DFT results

Task: estimate the HSE result for an isolated sheet of Br2CoCrS2 (+2% uniaxial strain along a shortest lattice vector).
Answer: maximum spin magnetic moment on a single atom 2.815 μB

Task: estimate the LDA result for CoNi3Si4 (space group Pmc21).
Answer: density of states within about 0.4 eV of the Fermi energy 0.286 states/eV per atom

Task: estimate the GGA-PBEsol result for Al3Co2W (space group P-4m2).
Answer: density of states within about 0.2 eV of the Fermi energy 0.946 states/eV per atom, G_VRH 44.40 GPa, Young's modulus (Voigt–Reuss–Hill average) 121.5 GPa, single-crystal elastic constant C11 245.9 GPa, single-crystal elastic constant C12 114.4 GPa and single-crystal elastic constant C13 109.8 GPa

Task: estimate the evGW@r2SCAN result for beta-lithium phosphate (-3% uniaxial strain along [100]).
Answer: calculated electronic band gap 10.25 eV
As measured, unstrained Li3PO4 (Pnma) has an optical gap of 8.37 eV (single crystal, 78 K, optical absorption edge at K = 100 cm-1).

Task: estimate the r²SCAN result for O4Rb3Sb (space group Imm2) (on the lattice of Cs3SbO4).
Answer: me* 0.48 m₀

Q: What does EAM (force field) give for MoAg2 (space group Immm)?
A: The lowest optical-branch frequency at the BZ center (negative for an imaginary mode) is 86.22 cm^-1.

Task: estimate the MN15-L result for Au3Co (space group Pm-3m) (remark: not the ground state; doubtful: the run may have ended in a false, metastable or unconverged electronic or spin state).
Answer: total magnetic moment per atom 0.55 Bohr magnetons per atom

Task: estimate the DD-PBE0 result for O3RbSn2Tl (space group R-3m).
Answer: calculated electronic band gap 1.42 eV